With PBE0@PBE, we obtain for LiSe (P6₃/mmc, No. 194) a calculated E_gap of 1.59 eV.

With PET-OMat-S (machine-learned potential), we obtain for In2SeS (Pmn21) a bulk elastic modulus of 17 GPa.

Calculations on a neutral Ru vacancy in KBa3Ru2O9 (P63/mmc) (30-atom cell) with DFT (PBE) yield a maximum atom-resolved spin moment of 1.078 μB.

Calculations on the (101̄0) face of O₆TeW (R3̄, No. 148) (7.3 Å thick) with HSEsol yield an E_vac − E_VBM of 9.09 eV.

With DFT-LDA, we obtain for the (010) face of Al₅Cu₂ (P1̄, No. 2) (5.7 Å thick) an average nearest-neighbor distance of 2.543 angstrom, a vertical distance between the film's topmost and bottommost nuclei of 4.916 angstrom and a minimum atomic pair distance r_min of 2.511 angstrom.

Calculations on a neutral S-on-Se antisite (next to 2 Sn and 1 Zr) in S₂Se₂SnZr (Pm, No. 6) (periodic cell with 24 atoms) with r2SCAN+rVV10 (remark: doubtful) yield a DOS near EF (about ±0.4 eV) of 0.116 states/eV per atom.

Calculations on B2 RuSc (Pm3̄m, No. 221) with SevenNet-l3i5 (machine-learned potential) yield a formation energy per atom of -0.53 eV per atom. Experimentally, it has a formation enthalpy of -89 kJ/mol, or -0.461 eV per atom (give or take 0.023, by direct synthesis calorimetry).

With DFT-LDA, we obtain for the (110) face of chalcopyrite GeP₂Zn (I4̄2d, No. 122) (5.8 Å thick) a calculated direct gap Eg,dir of 0.397 eV. Experimentally, bulk GeP2Zn (chalcopyrite, I-42d) has a smallest direct gap of 2.37 eV (300 K, A transition, pseudodirect material).